Simulation summary

[HSE12s] HfTaGe (space group I4/mmm): elastic stiffness constant C33 = 334.8 GPa, elastic stiffness constant C44 = 92.70 GPa, νH = 0.291
[PBEsol] Ba₅As₂OTe (space group P4/mmm, no. 123), on the lattice of Ba5Sb2OTe: elastic stiffness constant C33 = 47.45 GPa, elastic stiffness constant C44 = 16.03 GPa, νH = 0.227, speed of sound (longitudinal, polycrystalline) = 3.296 km/s, shear sound speed (polycrystalline) = 1.958 km/s, Debye temperature ΘD from the average sound velocity = 193.5 K
[r2SCAN] Ag₃O₂ (space group R3̄m, no. 166): elastic stiffness constant C33 = 64.64 GPa, elastic stiffness constant C44 = 5.15 GPa, νH = 0.435, speed of sound (longitudinal, polycrystalline) = 2.720 km/s, shear sound speed (polycrystalline) = 0.925 km/s, Debye temperature ΘD from the average sound velocity = 122.9 K
[r2SCAN] La₃NiN₃ (space group P4/mmm, no. 123): elastic stiffness constant C33 = 274.2 GPa, elastic stiffness constant C44 = 36.16 GPa, νH = 0.307, speed of sound (longitudinal, polycrystalline) = 5.354 km/s, shear sound speed (polycrystalline) = 2.828 km/s, Debye temperature ΘD from the average sound velocity = 362.1 K
[PBEsol] LiAgBa2Te2F2 (space group P-4m2), on the lattice of LiAgPb2Te2F2: elastic stiffness constant C33 = 73.70 GPa, elastic stiffness constant C44 = 38.10 GPa, νH = 0.323, speed of sound (longitudinal, polycrystalline) = 4.066 km/s, shear sound speed (polycrystalline) = 2.078 km/s, Debye temperature ΘD from the average sound velocity = 249.0 K
[r2SCAN] Ta6Pt7 (space group R-3m): elastic stiffness constant C33 = 463.5 GPa, elastic stiffness constant C44 = 32.29 GPa, νH = 0.362
[r2SCAN] Ba₂HfO₄ (space group I4/mmm, no. 139): elastic stiffness constant C33 = 200.5 GPa, elastic stiffness constant C44 = 45.84 GPa, νH = 0.279, speed of sound (longitudinal, polycrystalline) = 5.255 km/s, shear sound speed (polycrystalline) = 2.911 km/s, Debye temperature ΘD from the average sound velocity = 377.6 K
[r2SCAN] Pd3Tl2SeS (space group R3m): elastic stiffness constant C33 = 78.25 GPa, elastic stiffness constant C44 = 18.62 GPa, νH = 0.373, speed of sound (longitudinal, polycrystalline) = 2.865 km/s, shear sound speed (polycrystalline) = 1.290 km/s, Debye temperature ΘD from the average sound velocity = 157.7 K
[PBEsol] CaTiSeO₆ (space group P312, no. 149), on the lattice of CaGeSeO6: elastic stiffness constant C33 = 144.8 GPa, elastic stiffness constant C44 = 47.68 GPa, νH = 0.322, speed of sound (longitudinal, polycrystalline) = 6.970 km/s, shear sound speed (polycrystalline) = 3.571 km/s, Debye temperature ΘD from the average sound velocity = 525.0 K
[PBEsol] tetragonal TlInTe₂: elastic stiffness constant C33 = 62.33 GPa, elastic stiffness constant C44 = 17.01 GPa, νH = 0.256, speed of sound (longitudinal, polycrystalline) = 2.513 km/s, shear sound speed (polycrystalline) = 1.440 km/s, Debye temperature ΘD from the average sound velocity = 150.8 K; vs measured: Debye temperature = 148 K (TlSe type)
[HSE06] BeCdO2 (space group I-42d): elastic stiffness constant C33 = 149.3 GPa, elastic stiffness constant C44 = 97.47 GPa, νH = 0.318, speed of sound (longitudinal, polycrystalline) = 6.233 km/s, shear sound speed (polycrystalline) = 3.220 km/s, Debye temperature ΘD from the average sound velocity = 491.3 K
[HSE06] Ba3CaS4 (space group P4/mmm), on the lattice of Ba3CaSe4: elastic stiffness constant C33 = 50.57 GPa, elastic stiffness constant C44 = 21.96 GPa, νH = 0.187, speed of sound (longitudinal, polycrystalline) = 3.962 km/s, shear sound speed (polycrystalline) = 2.458 km/s, Debye temperature ΘD from the average sound velocity = 248.6 K
[PBEsol] chalcopyrite AgGaTe₂: elastic stiffness constant C33 = 63.39 GPa, elastic stiffness constant C44 = 24.90 GPa, νH = 0.336, speed of sound (longitudinal, polycrystalline) = 3.519 km/s, shear sound speed (polycrystalline) = 1.749 km/s, Debye temperature ΘD from the average sound velocity = 188.5 K; vs measured: longitudinal speed of sound = 2.99 km/s, Debye temperature = 212 K (chalcopyrite)
[PBEsol] V₄C₂InSn (space group P6̄m2, no. 187), on the lattice of V4C2SnGe: elastic stiffness constant C33 = 356.1 GPa, elastic stiffness constant C44 = 157.8 GPa, νH = 0.282, speed of sound (longitudinal, polycrystalline) = 6.630 km/s, shear sound speed (polycrystalline) = 3.651 km/s, Debye temperature ΘD from the average sound velocity = 524.5 K
[PBEsol] LaSc₂ZnN (space group P4/mmm, no. 123): elastic stiffness constant C33 = 193.8 GPa, elastic stiffness constant C44 = 43.16 GPa, νH = 0.260, speed of sound (longitudinal, polycrystalline) = 5.499 km/s, shear sound speed (polycrystalline) = 3.132 km/s, Debye temperature ΘD from the average sound velocity = 385.3 K
[r2SCAN] NbPd₅Si (space group P4/mmm, no. 123): elastic stiffness constant C33 = 280.7 GPa, elastic stiffness constant C44 = 62.04 GPa, νH = 0.362, speed of sound (longitudinal, polycrystalline) = 5.219 km/s, shear sound speed (polycrystalline) = 2.427 km/s, Debye temperature ΘD from the average sound velocity = 327.9 K